Calculations on Ga2Sb [P63/mmc] (+1.2% axial strain in the [0001] direction) with SCAN yield a volume of 21.7 Å³/atom.

With DSH, we obtain for CdCsNaSe2 [I-4m2] (with the lattice vectors of CsNaCdS2) a calculated band gap of 2.89 eV.

Calculations on O6ScY3 [R-3] with r²SCAN+D3(BJ) yield a calculated band gap of 5.24 eV.

Calculations on copper monoxide (CuO) [P42/mmc] with r²SCAN yield a density of 6.119 g/cm³, a mean distance to the nearest neighbour of 1.936 Å, a lattice constant a of 2.901 Å, a lattice constant c of 5.132 Å and a mean distance from the Cu site to its 4 nearest neighbours of 1.936 Å. Measurements on CuO (monoclinic, C2/c) find a density of 6.4 g/cm³ (298 K).

With AM05, we obtain for HNaPb [P21/m] a formation energy of 0.01 eV/atom.

With PET-OMat-S (machine-learned potential), we obtain for ordered Al0.5InGa0.5O3 [P-6m2] an elastic constant C44 of 97.08 GPa, a Poisson's ratio (Hill average) of 0.300, a longitudinal speed of sound in a polycrystal of 6.821 km/s, a transverse speed of sound in a polycrystal of 3.645 km/s and an elastic Debye temperature of 535.0 K.

Calculations on CuTa2W [Fm-3m] with EAM (force field) yield a lowest optical phonon at the zone centre (negative if imaginary) of 127.8 cm⁻¹.

With PET-OMat-S+D3(BJ) (machine-learned potential), we obtain for BrCN [Pmmn] (remark: without LO-TO splitting) a highest zone-center phonon of 2220 cm-1. In the lab, it shows a highest zone-centre phonon of 2190 cm⁻¹ (polycrystal, 78 K, Raman).

With HSE06+D3(BJ), we obtain for La2In2Se5S [Cm] an electron effective mass of 0.23 m_e.

Calculations on AlHf2 [Amm2] with PET-OMat-S (machine-learned potential) yield a volume of 20.4 Å³/atom.

With BEEF-vdW, we obtain for CuInPtSc [F-43m] a density of states within about 0.2 eV of the Fermi level of 0.558 states/eV per atom and a mean Fermi velocity of 5.425 10⁵ m/s.

With OFR2, we obtain for AlO [I4/mmm] a volume of 12.8 Å³/atom.

Calculations on VIrCo [P63/mmc] with r²SCAN yield a density of states within about 0.2 eV of the Fermi level of 0.658 states/eV per atom.

Calculations on zinc silicon nitride (ZnSiN2) [R-3m] (P = 8 GPa) with GGA-PBEsol yield a lowest optical phonon at the zone centre (negative if imaginary) of 115.1 cm⁻¹, a mean lattice thermal conductivity at 300 K of 17.23 W/(m K), a lattice thermal conductivity across the c axis at 300 K of 21.57 W/(m K) and a mean lattice thermal conductivity at 300 K with a single isotope of each element of 17.81 W/(m K).

With rVV10, we obtain for ordered GaBr2I0.5Cl0.5 [Cm] a formation energy of -0.99 eV/atom.

With LDA, we obtain for face-centered tetragonal indium metal a density of states within about 0.2 eV of the Fermi level of 0.410 states/eV per atom and a mean Fermi velocity of 16.21 10⁵ m/s.

Calculations on ordered Cs0.5RbK0.5S [P-4m2] (+2.4% axial strain in the [100] direction) with DSH yield a calculated smallest direct gap of 4.412 eV.

With vdW-DF3-opt1, we obtain for Ta7Ti [P4/mmm] (with the lattice vectors of TiMo7) a density of states within about 0.2 eV of the Fermi level of 1.372 states/eV per atom.

With GGA-PBEsol, we obtain for CaLu2AlO [P4/mmm] an elastic constant C33 of 150.3 GPa, an elastic constant C44 of 56.59 GPa, a Drude plasma energy (mean over directions) of 3.481 eV, a Drude plasma energy (in the basal plane) of 3.543 eV, a Drude plasma energy (along c) of 3.355 eV and a resistivity times mean free path, ρλ (mean over directions) of 19.12 10⁻¹⁶ Ω m².

Calculations on Pb6Se7Sn [R-3m] with GGA-PBEsol yield a lowest optical phonon at the zone centre (negative if imaginary) of 25.89 cm⁻¹.

Calculations on ordered In0.25Ga0.75P0.75As0.25 [P3m1] with r²SCAN yield a volume of 22.2 Å³/atom.

With SevenNet-l3i5 (machine-learned potential), we obtain for AlNb2Ru3 [Cmmm] (remark: doubtful: it relaxed to a cell whose proportions differ from the given one's by over 8%) a bulk modulus of 238 GPa.

Calculations on Cs2BeO2 [I4/mmm] with GW (G0W0 from HSE06) yield a calculated smallest direct gap of 5.304 eV.

Calculations on CuGdOSe [P4/nmm] (+2.25% [100] uniaxial strain, lateral dimensions fixed) with GGA-PBEsol (remark: without LO-TO splitting) yield a highest zone-center phonon of 485 cm-1.